Ca(O2)2 (calcium superoxide) [P2/m] / r²SCAN+rVV10 / avg. Bader charge (Ca): 1.59 e / avg. Bader charge (O): -0.40 e
LaNi4B [P6/mmm] / r2SCAN / La-5d N(EF) per eV per La atom: 0.37 / La-4f N(EF) per eV per La atom: 0.044 / Ni-3d N(EF) per eV per Ni atom: 0.35 / B-2p N(EF) per eV per B atom: 0.22
Bi5O2S5 [C2/m] / r2SCAN / n(Bi 6s) per atom summed over filled states: 1.9 / band center ε_6s − EF of occupied Bi states: -11.13 eV / n(Bi 6p) per atom summed over filled states: 1.8 / band center ε_6p − EF of occupied Bi states: -4.74 eV / n(O 2p) per atom summed over filled states: 4.9 / band center ε_2p − EF of occupied O states: -4.58 eV
KHS4 [P-1] / r²SCAN+rVV10 / distance to the convex hull: 82 meV per atom / cohesive energy Ec: 2.98 eV atom⁻¹ / D_calc: 1.85 g/cc
Ba3La [P-6m2] / r2SCAN / ΔHf: 0.10 eV atom⁻¹
BaFe2S3 [Pm] / GW (G0W0 from r²SCAN) / calculated energy gap: 1.50 eV [experiment: BaFe2S3 (Cmcm): band gap = 0.16 eV (Arrhenius fit of resistivity)]
Ti5TaFe4 [P4/mmm] / r2SCAN / mean Bader atomic volume of titanium: 9.8 Å³ / mean Bader atomic volume of tantalum: 21.9 Å³ / mean Bader atomic volume of iron: 16.4 Å³
Bi2HgPdO6 [R3] / r2SCAN / calculated direct band gap: 0.61 eV / bandgap calculated with spin–orbit coupling (SOC): 0.57 eV
TlLaBr [P-3m1] / r²SCAN+rVV10 / splitting of the top two valence bands: 0.20 eV
BaAlAs2 [Immm] / HSE06 / calculated energy gap: 0.00 eV
Cs2PdBrCl3 [Amm2] / r²SCAN+rVV10 / me* (DOS): 2.7 m₀ / conduction-band effective DOS at 300 K: 1.1e+20 per cm³ / energy offset of the second conduction band from the first: 3.52 eV / effective hole mass: 10 m₀ / density-of-states mass md* for holes: 7.4 m₀ / Nv at 300 K: 5e+20 per cm³
Y2Ag2Au [I4/mmm] / r2SCAN / mean atomic volume: 22.0 A^3/atom